trigonal BBa₂BrO₃ (space group No. 150) was studied in HSE06 hybrid DFT, where its atomic volume equals 25.4 Å³ per atom.

Within r2SCAN meta-GGA, orthorhombic PbS₂Sn (space group No. 38) (biaxially strained by +2% in the (001) plane) (remark: doubtful: the k-points may have missed a band edge, or a crossing of bands) is found to have a conduction-band effective mass of 0.22 mₑ.

Pb4Fe3O8Cl (space group P4/mmm) (at 12 GPa) was studied in WC, where its spin polarisation of the electronic states near the Fermi level equals -64.75 % and its max. atomic spin moment ms equals 3.620 Bohr magnetons. When Pb4Fe3O8Cl (P4/mmm) at ambient pressure is measured, the ordered moment is 3.94 μB (for Fe, 10 K, neutron powder diffraction).

tetragonal B₂Fe₂Mg (space group No. 139) was studied in HSE06 hybrid DFT (remark: not the ground state), where its net magnetization equals 0.94 μB/atom.

Within PET-OMat-S (machine-learned potential), MoPt3 (space group P63/mmc) is found to have an atomic volume of 15.5 Å³ per atom.

trigonal Cd₂O₃Sn (space group No. 164) was studied in DFT-LDA, where its average DOS within approximately ±0.2 eV of the Fermi level equals 0.135 states/eV per atom.

Within GW (G0W0 from r2SCAN), orthorhombic Ag₂GeMgTe₄ (space group No. 40) is found to have a theoretical VBM–CBM gap of 0.85 eV.

tetragonal Ag₂BaGe₂ (space group No. 139) (uniaxially strained by +2.4% along [100]) was studied in r2SCAN meta-GGA, where its atomic volume equals 23.2 Å³ per atom. In the lab, unstrained Ag2BaGe2 (I4/mmm) shows a volume of 22.42 Å³/atom (diffraction).

Within DFT-LDA, NaHg2GaS4 (space group I-42m) is found to have a theoretical VBM–CBM gap of 0.81 eV.

MgHg2ZnTe4 (space group P-4m2) was studied in HSE06 hybrid DFT, where its atomic volume equals 33.3 Å³ per atom.

Within DFT (PBEsol), tetragonal In₅N₂P₂Sb (space group No. 119) is found to have an atomic volume of 22.5 Å³ per atom.

Within PET-MAD-S 1.6 (machine-learned potential), trigonal Hg₄Se₅TeZn₂ (space group No. 156) (remark: without LO-TO splitting) is found to have a highest phonon wavenumber at q = 0 (without LO–TO splitting) of 209 1/cm.

Within HSE06+D3(BJ), triclinic C₆H₁₀Cl₄N₄Pt (space group No. 2) (remark: doubtful: it includes the strain energy of another functional's geometry) is found to have a formation energy per atom of -0.25 eV per atom.

FeCoAl4O8 (space group F-43m) (on the lattice of CdCoAl4O8) was studied in revTPSS, where its net magnetization equals 0.50 μB/atom.

tetragonal Pd₂Sn₂Y (space group No. 139) was studied in DFT (PBEsol), where its atomic volume equals 21.4 Å³ per atom.

MgCdTe2 (space group P-4m2) was studied in HSE06 hybrid DFT, where its volumetric mass density equals 4.712 g/cm^3, its average nearest-neighbor distance ⟨dNN⟩ equals 2.810 Å, its lattice constant a equals 4.612 Å, its cell parameter along the c axis equals 6.493 Å and its average Te-site bond length (4 nearest neighbors) equals 2.820 Å.

Within HISS, orthorhombic BNi₃Sr (space group No. 74) is found to have a theoretical VBM–CBM gap of 0.00 eV.

Within DFT-LDA, C12H12CrO6 (space group R3) is found to have an atomic volume of 9.0 Å³ per atom. Experimentally, C12H12CrO6 (R3) has a volume of 10.30 Å³/atom (293 K, diffraction).

Within r2SCAN+D3(BJ), monoclinic S₈SnTa₂W (space group No. 8) (P = 2 GPa) is found to have a lattice constant a of 24.37 Å, a unit-cell edge length b of 3.339 Å, a cell parameter along the c axis of 5.803 Å, a volumetric mass density of 6.665 g/cm^3, an average nearest-neighbor distance ⟨dNN⟩ of 2.448 Å and a minimum distance from Ta to its nearest neighbors of 2.437 Å.

tetragonal MnPd₉V₂ (space group No. 123) was studied in r2SCAN+rVV10, where its atomic volume equals 14.4 Å³ per atom.

Pb3Sn2SSe4 (space group R3m) (-3% biaxial strain in the (0001) plane) was studied in HSE06 hybrid DFT, where its theoretical VBM–CBM gap equals 0.00 eV.

Within DFT (PBEsol), a free-standing 2D crystal of BiClTe (remark: doubtful) is found to have an ionization potential (IP) of 5.91 eV.

tetragonal Cu₂Mg₂Sr (space group No. 139) was studied in r2SCAN meta-GGA (remark: without LO-TO splitting), where its highest phonon wavenumber at q = 0 (without LO–TO splitting) equals 265 1/cm.

Within CHGNet 0.3.0 (machine-learned potential), orthorhombic AgCa₈CuPd₆ (space group No. 42) (biaxially strained by -4.5% in the (100) plane) is found to have an atomic volume of 23.6 Å³ per atom.